First-principles data

Formula, Space group, Case, Method, Remark, Result, measured
hexagonal LiMg7, P-6m2, -, PBE+D3(BJ), doubtful: it includes the strain energy of another functional's geometry, formation energy per atom -0.02 eV per atom, -
monoclinic PtNi3Ge2Si2, Pm, "Cu at the Ni position (Cu_Ni) (site 6 of 6), 8.33% Cu-doped", PBEsol, -, unit-cell parameter a 5.310 angstrom; lattice parameter b 3.469 angstrom; unit-cell parameter c 11.61 angstrom; average nearest-neighbor distance at the 10-coordinate dopant site 2.621 angstrom; relative change in volume per atom 0.693 %, -
monoclinic Rh3Te4, C2/m, "(0 0 1) facet, thickness t = 17.8 Å", AM05, -, density of states N(E) averaged over approximately E_F ± 0.2 eV 0.654 states/eV per atom, -
tetragonal MnFeCo3Ni3, P4mm, "Ir at the Co position (Ir_Co) (next to 4 Co, 4 Mn and 4 Ni), 8.33% Ir-doped", PBEsol, -, unit-cell parameter a 3.498 angstrom; unit-cell parameter c 6.990 angstrom; average nearest-neighbor distance at the 12-coordinate dopant site 2.514 angstrom; relative change in volume per atom 1.346 %, -
cubic LiPtGa2, Fm-3m, "Sn at the Ga position (Sn_Ga), 1 out of 16", PBEsol, -, density of states N(E) averaged over approximately E_F ± 0.4 eV 0.234 states/eV per atom, -
orthorhombic AuGa, Pnma, "(0 0 1) facet, thickness t = 9.7 Å", PBE, -, vacuum work function 4.26 eV, -
cubic strontium zirconate, Pm-3m, -, PBE, -, unit-cell parameter a 4.171 angstrom, a = 4.154 Å (cubic perovskite)
orthorhombic Al8N2As4SbP, Fmm2, -, TPSS, -, hole effective mass m_h* harmonically averaged over directions 0.295 mₑ, -
rhombohedral WSTe, R3m, "2D form, 2L", LDA, doubtful: the gap is so narrow that the bands may be crossed or inverted, calculated E_g^dir 0.529 eV, -
trigonal Ga3AlP4, P3m1, -, PBE0@PBE, -, calculated widest gap in the density of states around E_F 2.894 eV; calculated HOMO-LUMO energy gap ΔE_HL 2.894 eV, -
hexagonal LaCl3, P63/m, "(0001) surface, 6.6 Å film", r2SCAN, -, conduction band minimum below the vacuum level 3.14 eV, -
zinc-blende gallium nitride, -, "(1 1 0) facet, thickness t = 8.0 Å", HSE06@PBE, -, ionisation energy 6.61 eV, GaN (P63mc): ionisation energy = 7.5 eV (p-type; sum of electron affinity and band gap)
tetragonal Cs2CdCl3F, I4mm, -, PBE0@PBE, -, calculated bandgap energy 5.32 eV, -
ZrNbMo2S8, P3m1, "In substituting for Mo (site 2 of 2), 1 in 6", PBE+D3(BJ), -, unit-cell parameter a 3.326 angstrom; unit-cell parameter c 23.85 angstrom; average nearest-neighbor distance at the 6-coordinate dopant site 2.652 angstrom; relative change in volume per atom 2.334 %, -
cubic scandium nitride, -, -, LDA, -, volume per atom 10.8 Å^3/atom, volume = 11.46 Å³/atom (diffraction)
orthorhombic tin selenide, Pnma, -, r2SCAN, -, calculated bandgap energy 0.90 eV, band gap = 0.9 eV (orthorhombic GeS type)